DFT results

## CaAcPt₄ (F-43m)
r²SCAN results
ΔE_f: -1.07 eV/atom

## Li₃Cd₂In₃ (Immm)
r²SCAN results
ΔE_f: -0.26 eV/atom

## Fe₄Ni (Fmmm)
r²SCAN results
ΔE_f: -0.02 eV/atom

## Y₃Cu₂ (P4/mbm)
r²SCAN+rVV10 results
ΔE_f: -0.12 eV/atom

## MnNi₆As (Fm-3m)
r²SCAN results
ΔE_f: -0.14 eV/atom

## Zn₂SiO₄ (I-42d)
r²SCAN results
ΔE_f: -2.24 eV/atom
experiment: Zn2SiO4 (R-3): formation enthalpy -1643 kJ/mol (298 K, Kubaschewski's thermochemical tables)

## AgInS2 (Pna21)
HSE results
ΔE_f: -0.56 eV/atom

## Cu2CdSiTe3S (Cm)
r²SCANh results
ΔE_f: -0.36 eV/atom

## Mg₂Mn₃AlS₈ (C2/m)
r²SCAN results
ΔE_f: -1.15 eV/atom

## Ag₂V₂O₇ (P-1)
r²SCANh results
ΔE_f: -1.61 eV/atom

## scheelite-type SrMoO₄
HSE results
ΔE_f: -2.57 eV/atom
experiment: formation enthalpy -1561.1 kJ/mol (298 K)

## Mn₂Fe₃In₃ (Immm)
r²SCAN results
ΔE_f: 0.15 eV/atom

## InGeSe3 (R-3)
r²SCAN results
ΔE_f: -0.52 eV/atom

## AgInSeS (I2₁2₁2₁)
HSE results
ΔE_f: -0.55 eV/atom

## Ta₃P (P4₂/n)
r²SCAN results
ΔE_f: -0.67 eV/atom

## PdIr₂F₉ (P-1)
r²SCAN results
ΔE_f: -1.56 eV/atom